crystal, space group, system, method, remark, result, observed
C₅H₈F₄N₂O, "C2/c, monoclinic", at a pressure of 0.5 GPa, rVV10, -, lowest optical-branch frequency at the BZ center (negative for an imaginary mode) 46.39 cm-1, -
Ti₂CoMg, "F4̄3m, cubic", -, BEEF-vdW, doubtful, bulk modulus K 92 GPa, -
La3Ni4Ga2, C2/m, -, DFT-HSE06, -, calculated band gap 0.00 eV, -
PtTe₂, "P3̄m1, trigonal", -, DFT (LDA), -, calculated band gap 0.00 eV, "PtTe2 (layered 1T, P-3m1): band gap 0.5 eV (monolayer, scanning tunneling spectroscopy)"
PuCo2, Fd-3m, -, rev-vdW-DF2, "doubtful: the run may have ended in a false, metastable or unconverged electronic or spin state", DOS near EF (about ±0.2 eV) 3.300 states/eV per atom; maximum atom-resolved spin moment 0.000 μB, -
Co6CdCu2Si3, Cmmm, -, DFT-r2SCAN, -, volume 11.2 Å³ per atom, -
FePd₄Pt₄, "C2/m, monoclinic", -, DFT-HSE06, -, net magnetization 0.75 μ_B/atom, -
Sn, "Fm3̄m, cubic", -, DFT (LDA), "doubtful: the k-mesh, or the interpolation on it, may be too coarse", relative energy vs. the I4/mmm polymorph 16.76 meV per atom, -